DFT results

SrSi2 [P4132] by r2SCAN+D3(BJ) => formation energy from the elements -0.46 eV atom⁻¹ [measured: SrSi2 (I41/amd): formation enthalpy -120.9 kJ/mol, or -0.4177 eV/atom (298 K, Knudsen effusion mass spectrometry and weight loss)]
Pt3TeSe5 [Cm] by optB88-vdW => mean density of states in a window of roughly ±0.4 eV centred on EF 0.281 states/eV per atom
L10 ZnPd [P4/mmm] by r2SCAN meta-GGA => mean density of states in a window of roughly ±0.4 eV centred on EF 0.235 states/eV per atom
LiSr3CaGaAs4 [Cm] by PET-OMat-S (machine-learned potential) => bulk modulus K 37 GPa
YIn3, (111) film, approx. thickness 10 Å, Mg instead of the outermost In by r2SCAN+rVV10 => vacuum work function 3.66 eV
fcc gold, (111)-oriented surface, 7.0 Å thick film by DFT-LDA => vacuum work function 5.64 eV [measured: work function 5.3 eV (single crystal, (111) face)]
sodium thallide (NaTl) [Fd-3m], (001)-oriented surface, 15.0 Å thick film by DFT (PBEsol) => vacuum work function 3.05 eV
Al6As3SbP2 [Cm] by B3LYP (remark: doubtful: it includes the strain energy of another functional's geometry) => enthalpy of mixing ΔH_mix from the R3m end members Al2AsSb and Al2AsP 4.144 meV/atom
Ca2SnPBr3 [P4/mmm] by MACE-MPA-0 (machine-learned potential) => GH 15.56 GPa, polycrystalline Young's modulus (Hill) 40.24 GPa, elastic stiffness constant C11 69.12 GPa, elastic stiffness constant C12 13.56 GPa, elastic stiffness constant C13 14.24 GPa, elastic stiffness constant C33 69.61 GPa
Li2CuMoWO8 [P1] by PBE0 => net spin moment 0.08 μB per atom
ferric oxide (Fe2O3) [R-3c] by DFT (PBEsol) => spin polarisation near the Fermi level -99.09 %, maximum local spin moment 0.854 μ_B [measured: Fe2O3 (α, corundum, R-3c): ordered moment 5 μB (for Fe, approximate, neutron diffraction)]
ZnInGaTe4 [I-4] by HSE06@PBE => calculated bandgap energy 1.64 eV